Calculated properties

HSE06 predicts that Au3Rb3As2 (space group R-3m) has a calculated band gap of 1.69 eV.
r²SCAN predicts that Al8Sc (space group I4/mmm) has a calculated band gap of 0.00 eV.
HSE06 gives TaCu2LiSe4 (space group P-42m) a calculated band gap of 2.36 eV.
HSE06 gives GaLaSe2 (space group Pm) a calculated band gap of 0.95 eV.
HSE06 predicts that Ba2PaIrO6 (space group Fm-3m) has a calculated band gap of 3.15 eV.
HSE06 predicts that PdZrSb2 (space group P4/nmm) has a calculated band gap of 0.00 eV.
HSE06 predicts that Na3SrO8 (space group Fmmm) has a calculated band gap of 0.00 eV.
r²SCAN gives Rb6OsF12 (space group R-3) a calculated band gap of 0.07 eV.
HSE06 gives YAuOSe (space group P21) a calculated band gap of 2.69 eV.
r²SCAN predicts that cubic double perovskite InSr2SbO6 has a calculated band gap of 2.24 eV. As measured, InSr2SbO6 (P21/c) has an optical gap of 4.0 eV (roughly, leaving aside a weak absorption at lower energies, at room temperature, by diffuse reflectance, on a powder).
r²SCAN+rVV10 predicts that BiSnIn2 (space group P4/mmm) has a calculated band gap of 0.00 eV.
r²SCAN+rVV10 gives TbPm2K3Te6 (space group C2/m) (remark: 4f levels left out) a calculated band gap of 1.51 eV.
HSE06 gives SbP2O6F (space group C2/c) a calculated band gap of 5.34 eV.
r²SCAN predicts that Au5Ni (space group Amm2) has a calculated band gap of 0.00 eV.
HSE06 predicts that SnMg3SrN4 (space group Cm) has a calculated band gap of 2.03 eV.
r²SCAN predicts that Pt4Ni3Si (space group I4/mmm) has a calculated band gap of 0.00 eV.
HSE06 predicts that C17H12BrF5N2 (space group P1) has a calculated band gap of 4.54 eV.
HSE06 gives LaMgAuTe3 (space group P21/m) a calculated band gap of 0.48 eV.
r²SCAN+U gives PuPtBa2O6 (space group C2/m) a calculated band gap of 0.00 eV.
r²SCAN+rVV10 predicts that PuBaLiSe3 (space group Cmcm) has a calculated band gap of 0.90 eV.
HSE06 gives UCr2Tl2S6 (space group C2/m) a calculated band gap of 1.54 eV.
HSE06 predicts that BaCa2PdO5 (space group Immm) has a calculated band gap of 1.28 eV.
HSE06 predicts that AgGeIrO6 (space group C2/c) has a calculated band gap of 0.96 eV.
HSE06 predicts that CsTl2AgCl4 (space group Cmcm) has a calculated band gap of 3.69 eV.
HSE06 predicts that KCoNpS3 (space group P21/m) has a calculated band gap of 0.00 eV.
HSE06 predicts that CoSbP (space group Pbca) has a calculated band gap of 0.83 eV.
HSE06 predicts that Am7O12 (space group R-3) has a calculated band gap of 0.00 eV.
r²SCAN gives Zn3NiTi12 (space group P4/mmm) a calculated band gap of 0.00 eV.
r²SCAN gives ReAg3Cl2F6 (space group C2/m) a calculated band gap of 0.20 eV.
r²SCAN gives Cu3(PO4)2 (space group P21/c) a calculated band gap of 1.26 eV.
HSE06 predicts that KVPS5 (space group C2/m) has a calculated band gap of 1.37 eV.
HSE06 predicts that C7H12O2 (space group P21) has a calculated band gap of 6.69 eV.